Simulation summary

Crystal, Space group, Case, lab value, Method, V/N [Å^3/atom]
Sc2Se3Y, P-3m1, -, -, PBEsol, 20.8
C4MoSiTa2, P3m1, -, -, MACE-MPA-0 (machine-learned potential), 12.8
Pt7Zr, Fm-3m, uniaxially strained by -3% along [111], -, PBEsol, 15.4
cinnabar CdTe, P3121, -, CdTe (F-43m): volume 34.01 Å³/atom (diffraction), r²SCAN, 31.2
C6H6In2F2Se4, P-1, under 1 GPa, -, PET-OMAD-S+D3(BJ) (machine-learned potential), 14.3
As2NbTa, Imm2, -, -, r²SCAN, 17.5
Mg2SnTe4, I-42m, -, -, WC, 34.3
FeMnPd6, P4/mmm, -, -, PET-OMat-S (machine-learned potential), 14.9